Experimentally, N2 O6 Sr1 (Pa-3) has a formation enthalpy of -975.9 kJ/mol (298 K). HSE predicts that N2 O6 Sr1 in Pa-3, No. 205 has a formation energy of -1.09 eV/atom. Measurements on GeP (C2/m) find a volume of 20.75 Å³/atom (90 K, diffraction). HSE gives monoclinic GeP in C2/m, No. 12 (remark: it relaxed far from the starting structure) a volume of 24.0 Å³/atom. Experiment gives Al2 Ca3 O12 Si3 (Ia-3d) a refractive index of 1.74 (grossular, polycrystal, at 589 nm). HSE06+D3 gives Al2 Ca3 O12 Si3 in Ia-3d, No. 230 (remark: of the electrons alone, at long wavelengths) a refractive index of 1.73 and a birefringence of 0.000. Measurements on KCl (Fm-3m) find a zone-centre TO phonon of 4.47 THz, or 149 cm⁻¹. BLYP gives rock-salt KCl in Fm-3m a TO phonon at Γ of 118 cm⁻¹. As measured, KNbO3 (Pm-3m) has a C44 of 90 GPa (cubic, high-temperature cubic phase). BEEF-vdW gives KNbO3 in Pm-3m an elastic constant C33 of 362 GPa, an elastic constant C44 of 94.1 GPa and an elastic constant C66 of 94.1 GPa. HSEsol gives C2 Co1 Lu1 in Amm2, No. 38 a formation energy of -0.26 eV/atom. PBE+D3 predicts that Fe2GeO4 in Fd-3m (remark: D3 may have made this false; in its own antiferromagnetic order) has a magnetic moment of 0.00 μB/atom. Experimentally, CaGa2O4 (Pna21) has a volume of 12.69 Å³/atom (diffraction). HSEsol predicts that CaGa2O4 in Pna21 has a volume of 12.8 Å³/atom. Measurements on Si3 U1 (Pm-3m) find a volume of 16.44 Å³/atom (diffraction). PET-OMATPES (a learned potential that was trained on r²SCAN), at its own relaxed structure and not DFT's gives Si3 U1 in Pm-3m, No. 221 a volume of 16.1 Å³/atom. OFR2 gives Heusler Rh2MnGe in Fm-3m, No. 225 a formation energy of -0.45 eV/atom. Experiment gives HfCoSb (F-43m) a = 6.04 Å. MS2 predicts that half-Heusler HfCoSb in F-43m, No. 216 has a lattice constant a of 5.991 Å. In experiments on CuAl2O4 (Fd-3m), the volume is 9.33 Å³/atom (diffraction). r²SCAN+U predicts that CuAl2O4 spinel has a volume of 9.3 Å³/atom. In experiments on ZrMo2 (Fd-3m), the bulk modulus is 200.4 GPa (C15, sample with 5% Mo second phase, 0.7% porosity, ultrasonic velocities). LAK predicts that C15 ZrMo2 has a bulk modulus of 182 GPa. RPBE gives monoclinic CaSi2O5 an isotropic shear modulus of 76.8 GPa, an isotropic Young's modulus of 197 GPa, an isotropic Poisson's ratio of 0.282, an elastic constant C11 of 218 GPa, an elastic constant C12 of 78.8 GPa and an elastic constant C13 of 77.4 GPa. As measured, Cd1 Ce1 Cs1 Se3 (Cmcm) has a volume of 32.91 Å³/atom (153 K, diffraction). HSEsol gives Cd1 Ce1 Cs1 Se3 in Cmcm, No. 63 a volume of 32.8 Å³/atom. As measured, O4 Se1 Tl2 (Pnma) has a = 7.939, b = 6.084, c = 10.965 Å (diffraction, on the paper's own axes). MS2 gives O4 Se1 Tl2 in Pnma, No. 62 (remark: it relaxed far from the starting structure) a lattice constant a of 7.924 Å, a lattice constant b of 5.818 Å and a lattice constant c of 11.395 Å.